[DFT-PBE] Nb2O10TaV in P1, -4.5% biaxial strain in the (010) plane, other dimensions held: calculated bandgap = 1.7 eV
[GW (G0W0@PBE)] cubic perovskite O3PbSn: calculated bandgap = 2.6 eV [lab value: O3PbSn (Fd-3m): band gap = 2.8 eV (powder, UV-vis diffuse reflectance)]
[DFT-r2SCAN] Ti7NiSi8 in Cm: calculated bandgap = 0.0 eV
[GLLB-SC] O8Si3Zr in C2/m: calculated bandgap = 6.1 eV
[DFT-PBEsol] B2O6PbSi in R-3, on the lattice of PbB2GeO6: calculated bandgap = 4.3 eV
[DFT-r2SCAN] MoS4W, freestanding sheet: calculated bandgap = 0.0 eV
[B3LYP] MgZnF4 in Cmmm: calculated bandgap = 7.4 eV
[GLLB-SC] CdZnSe2 in R3m: calculated bandgap = 1.6 eV [lab value: CdZnSe2 (alloy, F-43m): band gap = 2.1 eV (experimental value quoted from Adachi's 2009 compilation)]